Calculated properties

[r2SCAN+rVV10] MoSnS₄ (P2/m, no. 10): mean distance from the Mo site to its 6 nearest neighbours = 2.430 Å
[HSEsol] Ba₂ZrPbO₆ (P4/mmm, no. 123): computed smallest direct gap = 1.783 eV
[GGA-PBE] In₂O₃ (Pbca, no. 61), -1.5% biaxial strain in the (001) plane: volume = 12.9 Å³ per atom; vs experiment: unstrained In2O3 (R-3c): volume = 12.61 Å³/atom (diffraction)
[GGA-PBE] ordered V₃Ge₀.₅Si₀.₅ (Pm3̄, no. 200), -1.2% uniaxial strain along [001]: density = 6.401 g/cm³, mean distance to the nearest neighbour = 2.381 Å, shortest distance from Si to its first shell of neighbours = 2.613 Å, longest distance from Si to its first shell of neighbours = 2.636 Å, mean transverse strain = 0.407 %
[PBE+D3(BJ)] CdHgSeTe (P3m1, no. 156) (remark: doubtful): elastic constant C44 = 7.36 GPa, Poisson's ratio (Hill average) = 0.416, longitudinal speed of sound in a polycrystal = 2.920 km/s, transverse speed of sound in a polycrystal = 1.106 km/s, elastic Debye temperature = 117.4 K
[GGA-PBEsol] PbSn4S5 (I4/mmm): lattice constant a = 4.082 Å, lattice constant c = 28.87 Å, density = 5.816 g/cm³, mean distance to the nearest neighbour = 2.843 Å, shortest distance from S to its first shell of neighbours = 2.824 Å, longest distance from S to its first shell of neighbours = 2.957 Å; vs experiment: PbSn4S5 (montesite): density = 5.66 g/cm³ (natural, massive; species status uncertain)
[CHGNet 0.3.0 (machine-learned potential)] cubic perovskite BaNbO₃ (Pm3̄m, no. 221), +0.75% uniaxial strain along [110]: energy relative to the unstrained cell = 0.330 meV/atom, uniaxial stress, positive in tension = 0.945 GPa
[r²SCAN] CdAl₂O₄ (Fd3̄m, no. 227), on the lattice of CdGa2O4 (remark: doubtful): hole mass (harmonic mean over directions) = 0.771 m_e
[MACE-MPA-0+D3(BJ) (machine-learned potential)] GeSiN₂O (Cc, no. 9), -1% uniaxial strain along [010]: energy relative to the unstrained cell = 0.606 meV/atom, uniaxial stress, positive in tension = -1.492 GPa
[PET-OMat-S+D3(BJ) (machine-learned potential)] In3Al3P4As2 (Cm): elastic Debye temperature = 339.5 K
[GGA-PBEsol] Sn₄S₄Te₃Se, two-dimensional crystal, +4% biaxial strain in its plane (remark: doubtful): work function = 5.95 eV
[HSE] InB₂PAs₂ (P3m1, no. 156): computed band gap = 0.52 eV
[revTPSS] NiAgAl₂ (R3̄m, no. 166) (remark: doubtful): density of states within about 0.2 eV of the Fermi level = 0.354 states/eV per atom
[r2SCAN+rVV10] FeCo₂Ni (C2/m, no. 12), +3% uniaxial strain along [010]: density of states within about 0.2 eV of the Fermi level = 0.845 states/eV per atom, mean Fermi velocity = 3.169 10⁵ m/s, spin polarisation near the Fermi level = -68.61 %, largest spin moment on one atom = 2.904 μB, energy relative to the unstrained cell = 7.278 meV/atom, uniaxial stress, positive in tension = 6.258 GPa
[r²SCAN] cubic perovskite MgTiO₃: electron effective mass = 0.52 electron masses
[GGA-PBE] VMn₃O₈ (Pmmm, no. 47): magnetic moment = 0.31 μB per atom
[MACE-MPA-0 (machine-learned potential)] CoNiAl₂ (P2/m, no. 10), -1.5% biaxial strain in the (010) plane: energy relative to the unstrained cell = 4.835 meV/atom, mean in-plane stress, positive in tension = -4.244 GPa
[SCAN] TiOF (R-3m), -1% biaxial strain in the (0001) plane: density of states within about 0.2 eV of the Fermi level = 0.637 states/eV per atom, spin polarisation near the Fermi level = 100 %, largest spin moment on one atom = 0.955 μB
[GGA-PBE] GaNbS₂Se₂, two-dimensional crystal (remark: doubtful): electron affinity = 5.30 eV
[MACE-MPA-0 (machine-learned potential)] Sr₅Sb₃O₁₂ (P1̄, no. 2): lowest optical phonon at the zone centre (negative if imaginary) = 81.04 cm⁻¹
[MS2] ordered InP₀.₂₅As₀.₇₅ (Amm2, no. 38): computed band gap = 0.00 eV
[HSE06@PBE] PbZnS₂ (P3m1, no. 156): computed band gap = 1.40 eV
[DFT-LDA] NbWO₅ (I4mm, no. 107) (remark: doubtful: it includes the strain energy of another functional's geometry): formation energy = -2.53 eV per atom
[WC] MnPtNi₆ (P4/mmm, no. 123): magnetic moment = 0.85 μB per atom
[GFN1-xTB (tight binding)] NbW3Se8 (P-6m2), +2% biaxial strain in the (0001) plane: volume = 19.2 Å³ per atom
[GGA-PBEsol] AgCuO (Cmme, no. 67), at 2.5 GPa (remark: doubtful): lattice constant b = 8.001 Å, lattice constant c = 3.429 Å
[mBJ] ordered GaP₀.₅As₀.₅ (Pmn2₁, no. 31), +2% biaxial strain in the (001) plane: computed band gap = 1.88 eV; vs experiment: unstrained GaP0.5As0.5 (alloy, F-43m): band gap = 2.05 eV
[PET-MAD-S 1.6 (machine-learned potential)] ordered Ta₀.₆Nb₀.₄Ru (P4/mmm, no. 123), -3% biaxial strain in the (110) plane (remark: doubtful: it relaxed to a cell whose proportions differ from the given one's by over 8%): volume = 15.4 Å³ per atom
[GGA-PBE] HfSiC₂ (P6₃mc, no. 186): hole mass (harmonic mean over directions) = 0.399 m_e, shear modulus (Hill average) = 58.51 GPa, Young's modulus (Hill average) = 156.7 GPa, elastic constant C11 = 277.5 GPa, elastic constant C12 = 89.50 GPa
[TPSS] WO₃ (P2₁/c, no. 14) (remark: doubtful): computed smallest direct gap = 1.399 eV; vs experiment: WO3 (monoclinic I (γ-WO3), P21/c): band gap = 2.79 eV (powder, sheet-like crystals, mainly {002} facets)
[DFT-LDA] TaMo₃N₄ (P3̄m1, no. 164): volume = 9.9 Å³ per atom
[r²SCAN] ZrV₂SSe₅ (P3m1, no. 156), -1.2% biaxial strain in the (0001) plane: magnetic moment = 0.23 μB per atom